Simulation summary

* CdMgS₂ (#156), on the lattice of MgCdSe2: HSE06@PBE computed smallest direct gap 2.361 eV
* ferroelectric orthorhombic HfO₂: r2SCAN meta-GGA computed smallest direct gap 5.247 eV [experiment: HfO2 (phase not stated): smallest direct gap 5.9 eV]
* MgO₅Zn₄ (#12), -1.5% biaxial strain in the (001) plane, other dimensions held: r²SCAN+D4 computed smallest direct gap 2.541 eV [experiment: Zn0.8Mg0.2O (alloy, Fm-3m): smallest direct gap 4.73 eV (film, abstract says band gap)]
* GeO₆SrTi₂ (#99): r2SCAN meta-GGA computed smallest direct gap 2.727 eV